First-principles data

ZnSiO3 (P-1) by HSE06 -> cell volume per atom 12.6 Å³/atom [experimental value: ZnSiO3 (C2/c): volume = 11.05 Å³/atom (diffraction)]